Calculated properties

Crystal  Symmetry  Case  measured  Functional  Remark  Result
manganese(II) pyrovanadate  C2/m  -  a = 6.71, b = 8.726, c = 4.97 Å (on the paper's own axes)  PBEsol  -  a-axis length 6.241 Å; b-axis length 8.631 Å; c-axis length 5.009 Å
SiGe2N4  P21/m  -  -  PBEsol  -  a-axis length 7.878 Å; b-axis length 3.022 Å; c-axis length 7.911 Å
CrHf₂CN₂  P3m1  lead-for-hafnium substitution (next to 3 C and 3 N), 12.5% Pb doping  -  PBEsol  -  a-axis length 3.197 Å; c-axis length 7.516 Å; ⟨d_NN⟩ (dopant site, 6-fold coordination) 2.429 Å; volume change per atom 3.855 %
Ga₂AlAs₃  Imm2  iron-for-gallium substitution, 1 of 10 replaced  -  PBEsol  -  a-axis length 4.018 Å; b-axis length 12.05 Å; c-axis length 5.673 Å; ⟨d_NN⟩ (dopant site, 4-fold coordination) 2.389 Å; volume change per atom -0.525 %
In₆Te₂Se₃S  Cm  -  -  r2SCAN+D3(BJ)  -  a-axis length 20.79 Å; b-axis length 4.095 Å; c-axis length 10.04 Å; density ρ 5.309 g/cc; average nearest-neighbor distance 2.652 Å; β (conventional cell) 117.5 deg
Ga₆P₂As₃Sb  Cm  -  -  PBE  -  a-axis length 17.70 Å; b-axis length 4.061 Å; c-axis length 8.124 Å; density ρ 4.830 g/cc; average nearest-neighbor distance 2.458 Å; β (conventional cell) 103.3 deg
ordered Sn₀.₇₅Si₀.₂₅O₂  R3̄  -  -  PBEsol  -  a-axis length 6.907 Å; c-axis length 8.818 Å
TaNbO5  Pm  Hf substituting for Ta, 1 in 4  -  PBEsol  -  a-axis length 3.858 Å; b-axis length 3.869 Å; c-axis length 6.842 Å; ⟨d_NN⟩ (dopant site, 6-fold coordination) 2.056 Å; volume change per atom 1.190 %
Ga₃AlP₂As₂  P3m1  -  -  PBEsol  -  a-axis length 3.918 Å; c-axis length 12.90 Å
rhombohedral elemental bismuth  R3̄m  -  a = 4.546 Å (rhombohedral)  PBE  -  a-axis length 4.579 Å; c-axis length 12.08 Å
CdHgTe2  R3m  Au substituting for Hg, 1 in 7  -  PBE  -  a-axis length 4.669 Å; c-axis length 22.95 Å; ⟨d_NN⟩ (dopant site, 4-fold coordination) 2.747 Å; volume change per atom -1.369 %
RuIr  P6̄m2  -  -  PBE  -  a-axis length 2.737 Å; c-axis length 4.352 Å; density ρ 17.25 g/cc; average nearest-neighbor distance 2.689 Å; shortest interatomic distance 2.689 Å
Ge₅Si₂C  P3m1  -  -  PBEsol  -  a-axis length 3.782 Å; c-axis length 12.54 Å
SnBiSbTe₄  -  nanosheet  -  PBE  -  a-axis length 4.410 Å; thickness between the outermost atoms 11.22 Å
WSSe  P-6m2  P substituting for Se, 1 in 8  -  PBE+D3(BJ)  -  a-axis length 3.216 Å; c-axis length 12.30 Å; ⟨d_NN⟩ (dopant site, 3-fold coordination) 2.397 Å; volume change per atom -1.192 %
ordered W₀.₅Mo₀.₅O₃  P4cc  niobium-for-molybdenum substitution, 1 of 4 replaced  -  PBEsol  doubtful: the cells may differ in a second way, such as a distortion that only some of them made, so their differences needn't come from the stated change  a-axis length 5.317 Å; volume change per atom 4.611 %
Ni3TeP3Cl3  R3  -  -  PBE+D3(BJ)  -  a-axis length 5.819 Å; c-axis length 20.09 Å; density ρ 4.254 g/cc; average nearest-neighbor distance 2.255 Å; average interlayer distance d 6.696 Å
HfSSe  P3m1  bromine-for-selenium substitution, 1 of 9 replaced  -  r2SCAN+D3(BJ)  -  a-axis length 3.669 Å; c-axis length 6.065 Å; ⟨d_NN⟩ (dopant site, 3-fold coordination) 2.797 Å; volume change per atom -0.161 %
gallium monosulfide  P6₃mc  -  GaS (hexagonal (lamellar), P63/mmc): density = 3.86 g/cm³  r2SCAN+D3(BJ)  -  a-axis length 3.579 Å; c-axis length 31.07 Å; density ρ 3.924 g/cc; average nearest-neighbor distance 2.326 Å; average interlayer distance d 7.767 Å
HfZrN2  P-6m2  -  -  PBEsol  -  a-axis length 3.142 Å; c-axis length 5.412 Å
ordered AlSe₀.₇₅S₀.₂₅  R3m  -  -  PBE+D3(BJ)  -  a-axis length 3.688 Å; c-axis length 48.38 Å
ordered In₀.₇₅Ga₀.₂₅P  Amm2  tin-for-gallium substitution, -0.75% biaxial strain in the (001) plane, 1/4 doping  -  PBEsol  -  a-axis length 4.048 Å; b-axis length 8.100 Å; c-axis length 11.81 Å; ⟨d_NN⟩ (dopant site, 4-fold coordination) 2.599 Å; volume change per atom 1.517 %
MoSi2-type Ti₂Zn  -  -  a = 3.036, c = 10.678 Å (C11_b (MoSi2 type))  PBE  -  a-axis length 3.009 Å; c-axis length 10.81 Å
MnPdNi₆  P4/mmm  zinc-for-nickel substitution (next to 4 Mn and 8 Ni), 4.17% Zn doping  -  PBEsol  -  a-axis length 3.563 Å; c-axis length 7.086 Å; ⟨d_NN⟩ (dopant site, 12-fold coordination) 2.514 Å; volume change per atom 0.700 %
TiRhCoAl  P4mm  -  -  PBEsol  -  a-axis length 3.008 Å; c-axis length 5.763 Å; density ρ 7.539 g/cc; average nearest-neighbor distance 2.539 Å; shortest interatomic distance 2.508 Å
ordered AlSe₀.₅S₀.₅  -  nanosheet  -  PBEsol  -  a-axis length 3.629 Å; thickness between the outermost atoms 4.837 Å
platinum  -  film with its surfaces parallel to the (111) planes, thickness ≈ 12 Å  -  PBE  -  a-axis length 2.805 Å; average nearest-neighbor distance 2.794 Å; thickness between the outermost atoms 9.158 Å
LiCo₂O₄  P2/m  -  a = 4.865, b = 2.809, c = 5.063 Å (powder, diffraction, on the paper's own axes)  PBE  -  a-axis length 4.864 Å; b-axis length 2.830 Å; c-axis length 5.138 Å
Ga2AlAs2Sb  Imm2  -  -  r2SCAN  -  a-axis length 4.128 Å; b-axis length 4.132 Å; c-axis length 17.48 Å
MoCrB4  R-3m  P substituting for B (site 4 of 4), 12.5% P  -  PBE  -  a-axis length 2.944 Å; c-axis length 44.86 Å; ⟨d_NN⟩ (dopant site, 3-fold coordination) 1.925 Å; volume change per atom 9.617 %
ScTiCo4  F-43m  Ta substituting for Ti, 1 in 4  -  PBE  -  a-axis length 6.770 Å; ⟨d_NN⟩ (dopant site, 16-fold coordination) 2.836 Å; volume change per atom 0.063 %
W₂MoSi₆  C222  niobium-for-tungsten substitution, 25% Nb doping  -  PBE  -  a-axis length 4.653 Å; b-axis length 8.080 Å; c-axis length 6.602 Å; ⟨d_NN⟩ (dopant site, 10-fold coordination) 2.653 Å; volume change per atom 1.202 %